| Compound | Space group | Case | Method | Remark | Result | measured |
|---|---|---|---|---|---|---|
| NiBe4Si | F-43m, cubic | neutral Be vacancy (VBe), simulation box of 24 atoms | PBEsol | doubtful | density of states within about 0.4 eV of the Fermi energy 0.262 states/eV per atom | - |
| Ru3AlHf2 | P-3m1, trigonal | - | r²SCAN | - | density of states within about 0.4 eV of the Fermi energy 0.388 states/eV per atom; mixing energy relative to HfRu and AlRu in the Pm-3m structure -35.80 meV per atom | - |
| Ti6CP5 | P2/m | O substituting for P (site 2 of 3), 20% O | PBEsol | - | density of states within about 0.4 eV of the Fermi energy 0.572 states/eV per atom | - |
| α-Sn | Fd-3m | - | PBEsol | - | density of states within about 0.4 eV of the Fermi energy 0.089 states/eV per atom; G_Hill 22.00 GPa; VRH Young's modulus 56.12 GPa; C11 62.23 GPa; C12 31.40 GPa; C44 27.92 GPa | C11 = 69 GPa (inelastic neutron scattering), C12 = 29.3 GPa (inelastic neutron scattering), C44 = 36.2 GPa (gray tin, 300 K); Sn (I41/amd): shear modulus = 19 GPa (single crystal); Sn (β, I41/amd): Young's modulus = 54 GPa |
| ZrHfS2Te2 | Pm, monoclinic | - | LDA | - | density of states within about 0.4 eV of the Fermi energy 0.220 states/eV per atom | - |
| NbTiO4 | Pmma, orthorhombic | substitutional Zr on the Ti site (ZrTi), 1 out of 4 | PBEsol | - | density of states within about 0.4 eV of the Fermi energy 0.585 states/eV per atom | - |
| BaNaP6 | Cm | Hf substituting for Na, 1 in 4 | LDA | - | density of states within about 0.4 eV of the Fermi energy 0.189 states/eV per atom | - |
| Al4CuPt | I422, tetragonal | neutral antisite Al on the Pt sublattice (AlPt), simulation box of 24 atoms | LAK | - | density of states within about 0.4 eV of the Fermi energy 0.336 states/eV per atom | - |
| D019 Co3W | - | - | PBEsol | - | density of states within about 0.4 eV of the Fermi energy 0.818 states/eV per atom; spin polarization near the Fermi level -5.19 %; largest single-site spin moment (m_max) 0.323 μ_B | - |
| Co4CrTi | F-43m, cubic | substitutional Zr on the Ti site (ZrTi), 1 out of 4 | PBE | - | density of states within about 0.4 eV of the Fermi energy 1.436 states/eV per atom; spin polarization near the Fermi level -14.77 %; net magnetic moment of the simulation cell (spin only) 30.53 μ_B; largest single-site spin moment (m_max) 2.742 μ_B | - |
| Hf4C3N | P4/mmm, tetragonal | substitutional O on the N site (ON), +1.6% biaxial strain in the (001) plane, 1/4 doping | PBE | - | density of states within about 0.4 eV of the Fermi energy 0.193 states/eV per atom | - |
| SnLaCa | P63/mmc, hexagonal | - | r²SCAN | - | density of states within about 0.4 eV of the Fermi energy 0.657 states/eV per atom | - |